Simulation summary

With PBE+D3(BJ), we obtain for a Ga substitutional on Sn (site 2 of 3) in ordered Sn1.5Ge1.5N4 [Pm] (1/6 substitution) (remark: doubtful: it includes the strain energy of another functional's geometry) a ΔE_sub of -0.41 eV.
Calculations on a sheet of Ge3Si3P4As2 [Cm] (layer number N = 1) with HSE06@PBE yield a theoretical E_gap of 2.25 eV.
With HSE06@PBE, we obtain for ordered Bi2S1.5Se1.5 [C2/m] a theoretical E_gap of 0.61 eV.
Calculations on F substituting for O (next to 2 Ge) in GeSiN2O [Cm] (1 in 6) with WC (remark: doubtful) yield a net spin magnetic moment per cell of 0.926 μ_B.
Calculations on a Ga substitutional on Si (next to 4 Co, 2 Ni and 2 Si) in CoNiSi2 [Pmc21] (1/16 substitution) with DFT-r2SCAN yield an a-axis lattice constant of 3.125 angstrom, a lattice constant b of 5.794 angstrom, a c lattice constant of 5.191 angstrom, an average distance from the impurity site to the 8 nearest atoms of 2.471 angstrom and an atomic volume change ΔΩ/Ω0 of 0.559 %.
With DFT-PBEsol, we obtain for costibite CoSbS [Pmn21] an average DOS within approximately ±0.2 eV of the Fermi level of 0.190 states/eV per atom.
Calculations on the (10-10) surface of 4H-SiC [P63mc] (8.0 Å film, hydrogen-capped) with rev-vdW-DF2 yield a conduction band minimum below the vacuum level of 2.46 eV.
With DFT-PBEsol, we obtain for a Ti substitutional on Nb in ordered Ta0.5Nb0.5C [P4/mmm] (1/8 substitution) (remark: doubtful) a ΔE_sub of -0.75 eV.
With DFT (LDA), we obtain for neutral antisite N on the C sublattice in Ti2CN [R-3m] (supercell size: 28 atoms) an average DOS within approximately ±0.4 eV of the Fermi level of 0.334 states/eV per atom.
Calculations on Zr6FeTeS [P-6] with DFT-r2SCAN yield a ρ of 7.137 g/cc, a mean nearest-neighbour distance of 2.699 angstrom, an a-axis lattice constant of 7.623 angstrom, a c lattice constant of 3.527 angstrom, a Te–neighbour distance averaged over the 9 closest atoms of 3.013 angstrom and a S–neighbour distance averaged over the 9 closest atoms of 2.812 angstrom.
Calculations on a sheet of ScBiSb2Se3Te3 with SCAN (remark: doubtful) yield an ionization potential of 5.72 eV.
With DFT-HSE06, we obtain for In2Ga2PAs3 [R3m] a theoretical maximum bandgap in the neighbourhood of the Fermi energy of 0.774 eV and a theoretical highest occupied to lowest unoccupied eigenvalue gap of 0.774 eV.
With PBE0, we obtain for K2TiF6 [P-3m1] a theoretical E_gap of 7.70 eV.
Calculations on CaMg2Bi2 [P-3m1] with HSE06@PBE yield a theoretical maximum bandgap in the neighbourhood of the Fermi energy of 1.169 eV and a theoretical highest occupied to lowest unoccupied eigenvalue gap of 1.169 eV.
Calculations on NaCl-type CsF with DFT (LDA) yield a volume per atom of 24.4 Å³/atom. In experiments on CsF (Fm-3m), the volume is 27.11 Å³/atom (diffraction).
Calculations on a hexagonal Na3Sb(10-11) slab (8.3 Å thick) with RPBE yield a conduction band minimum below the vacuum level of 2.28 eV. In experiments on Na3Sb (P63/mmc), the electron affinity is 2.1 eV.